formula, symmetry, system, functional, remark, result, expt.
CuAgCdSnS2Se2, "P1, #1", -, r2SCAN meta-GGA, -, mass per unit volume 5.311 g/cc; mean NN distance 2.404 Å; lattice constant a 5.840 Å; unit-cell edge length b 5.852 Å; c lattice constant 7.007 Å; average distance from Ag to its 4 nearest neighbors 2.597 Å, -
PdFeOTe, "P4/nmm, #129", "-1.5% uniaxial strain along [110], other dimensions held", optB88-vdW+U, -, D(E) averaged from about 0.2 eV below to about 0.2 eV above EF 0.424 states/eV per atom; spin polarisation near the Fermi level -0.97 %; maximum site-projected spin moment 3.842 μ_B, -
Ti2CSi, "Imm2, #44", -, vdW-DF2, -, mean atomic volume 13 Å3/atom, -
CoNi2IrAl4, "Pmmm, #47", -, DFT (PBEsol), -, mean atomic volume 12 Å3/atom, -
Cu5Sn, "C2, #5", -, DFT (PBEsol), -, ρ(300 K) 7 μΩ cm, Cu5Sn (phase not stated): resistivity = 27.5 μΩ cm (298 K)
CuBi2CrO6, "C2/m, #12", -, DFT (PBEsol), -, net spin moment 0.1 μB/atom, -
MgAl2S4 (magnesium thioaluminate), "R-3m, #166", -, rev-vdW-DF2, -, lowest zone-centre optic mode frequency (negative when imaginary) 57.31 cm-1; directionally averaged lattice thermal conductivity κL at room temperature 16.14 W m-1 K-1; lattice contribution to the thermal conductivity normal to the c axis at room temperature 23.19 W m-1 K-1; directionally averaged lattice thermal conductivity at room temperature without isotope scattering 16.35 W m-1 K-1, -
GeN3Cl, "P2_1/m, #11", on the lattice of PbN3Cl, HSE06 hybrid DFT, -, calculated direct band gap 3.631 eV, -
half-Heusler ScPtSb, F-43m, "-3% biaxial strain in the (110) plane, other dimensions held", TPSSh, -, calculated band gap Eg 0.9 eV, -
Sc3CoPd2, P4/mmm, -, r2SCAN meta-GGA, -, lowest zone-centre optic mode frequency (negative when imaginary) 88.43 cm-1, -
Ga2LuAlS6, "R3, #146", -, DD-RSH-CAM, -, calculated band gap Eg 2.3 eV, -
Rb2PdSSe, "Imm2, #44", -, DFT (PBEsol), -, mean atomic volume 27 Å3/atom, -
β-Si3N4, P63/m, +1.12% shear strain between [0001] and [11-20], r2SCAN meta-GGA, -, strain energy per atom 0.445 meV per atom; shear stress σs 1.225 GPa, -
CaInAlCl5F, "P1, #1", -, DFT (PBEsol), -, harmonic mean of the directional hole effective masses 0.961 m_0; G_Hill 7.42 GPa; Hill Young's modulus EH 19.35 GPa; Γ-point frequency of the computational cell's topmost phonon branch 552.8 cm-1; ΔE_mix vs. P312 CaInAlF6 and P312 CaInAlCl6 -8.361 meV per atom; Poisson's ratio from the Hill-averaged bulk and shear moduli 0.304, -
TaGe, "Fm-3m, #225", -, r²SCAN-L, -, ΔHf 0.1 eV atom⁻¹, -
Ga5PAsSb3, R3m, on the lattice of In5PAsSb3, r2SCAN meta-GGA, -, mean NN distance 2.671 Å; mean bond length between the Ga site and its 4 nearest neighbours 2.748 Å, -
ZnAlInTiO6, R3, -, r²SCAN+D3(BJ), -, ΔHf -2.6 eV atom⁻¹, -
AgSn2, "Fm-3m, #225", +1.6% biaxial strain in the (111) plane, vdW-DF, doubtful, strain energy per atom -0.637 meV per atom, -
MgIrZn2, P4/mmm, -, HSE06 hybrid DFT, without LO-TO splitting, highest optical phonon frequency at Γ 318 cm-1, -
BaSrPt2Ga2, "P-3m1, #164", -, MACE-MPA-0 (machine-learned potential), -, lowest zone-centre optic mode frequency (negative when imaginary) 43.60 cm-1, -
Ca2AlF8, "C2/m, #12", +3% shear strain between [100] and [010], MVS, -, D(E) averaged from about 0.4 eV below to about 0.4 eV above EF 1.073 states/eV per atom, -
LT-zirconium(IV) molybdate, -, +2% uniaxial strain along [010], PET-OMAD-S (machine-learned potential), -, mean atomic volume 18 Å3/atom, unstrained ZrMo2O8 (Pmn21): volume = 17.87 Å³/atom (diffraction)
Zn2SSe, "I-42d, #122", +0.5% biaxial strain in the (110) plane, r²SCAN+D4, -, strain energy per atom 0.452 meV per atom; average in-plane stress (tensile positive) 0.689 GPa, -
15R-carborundum, -, -, Tersoff (force field), -, lowest zone-centre optic mode frequency (negative when imaginary) 194.1 cm-1, -
PtSi2, "Cmce, #64", -, r2SCAN meta-GGA, -, ΔHf -0.3 eV atom⁻¹, -
2H delafossite silver aluminium oxide, -, +1.5% biaxial strain in the (11-20) plane, CHGNet 0.3.0 (machine-learned potential), -, mean atomic volume 12 Å3/atom, unstrained AgAlO2 (P63/mmc): volume = 11.09 Å³/atom (diffraction)
HfTa2Nb2, "P-1, #2", -, PET-OMAD-S (machine-learned potential), -, mean atomic volume 18 Å3/atom, -
Ti4Ni3Cu, "Pmmm, #47", -, PET-OMat-S (machine-learned potential), without LO-TO splitting, highest optical phonon frequency at Γ 274 cm-1, -
AgZn2AlO4, "I-42m, #121", -, r²SCAN+rVV10, -, electron band mass 0.26 m_0, -
MgZrO3 (magnesium zirconium trioxide), "Imma, #74", -, PET-MAD-S 1.6+D3(BJ) (machine-learned potential), -, mean atomic volume 12 Å3/atom, -
WTaNbAl9, "Fmm2, #42", -, DFT-LDA, -, D(E) averaged from about 0.4 eV below to about 0.4 eV above EF 0.334 states/eV per atom, -
ScYO2, "R-3m, #166", -, DFT (PBEsol), -, calculated band gap Eg 0.0 eV, -